Ba4Mn3O10 (space group Cmce) (at 300 K) was studied in r2SCAN+U, where its phonon frequency below which 50% of the heat is carried equals 53 1/cm and its phonon frequency below which 90% of the heat is carried equals 267 1/cm.
Within r2SCAN meta-GGA, Mg6CrS8 (space group Fm-3m) (at 300 K) is found to have a phonon frequency below which 50% of the heat is carried of 72 1/cm and a phonon frequency below which 90% of the heat is carried of 237 1/cm.
Within r2SCAN+U, MgW4O12 (space group P1) is found to have an ω_max of 972 1/cm, a highest Γ-point LO phonon wavenumber of 972 1/cm, an arithmetic mean of the phonon frequencies of 383 1/cm, a Debye temperature from the mean phonon frequency of 735 K, a maximum phonon gap of 61 1/cm and a zero-point vibrational energy of 71.2 meV atom⁻¹.
SrYO(BO3) (space group Pnma) was studied in r2SCAN meta-GGA, where its position of the strongest infrared absorption band equals 1184 1/cm, its I_IR of the strongest band equals 1230 km/mol, its total intensity of the IR-active modes equals 5408 km/mol and its ω_LO,max equals 1347 1/cm.
Electrons in YTaO4 (space group P21/c) was studied in HSE06 + spin-orbit coupling, where its S (600 K, doping 1e+18 cm⁻³) equals -760 uV/K, its S (600 K, doping 1e+19 cm⁻³) equals -561 uV/K, its S (600 K, doping 1e+20 cm⁻³) equals -363 uV/K and its S (600 K, doping 1e+21 cm⁻³) equals -170 uV/K.
Within r2SCAN meta-GGA, AlB2-type niobium diboride is found to have an electron-phonon resistivity at 300 K of 10.0 micro-ohm cm. In experiments on it, the resistivity is 12 μΩ cm (295 K, handbook value).
CsCl-type LaIn was studied in r2SCAN meta-GGA, where its root-mean-square displacement of La along one axis at 0 K equals 0.043 Å and its root-mean-square displacement of In along one axis at 0 K equals 0.047 Å.
BaAu2GeS4 (space group C222_1) (at 300 K) was studied in r2SCAN meta-GGA, where its phonon frequency below which 50% of the heat is carried for a grain size of 100 nm equals 35 1/cm and its phonon frequency below which 90% of the heat is carried for a grain size of 100 nm equals 75 1/cm.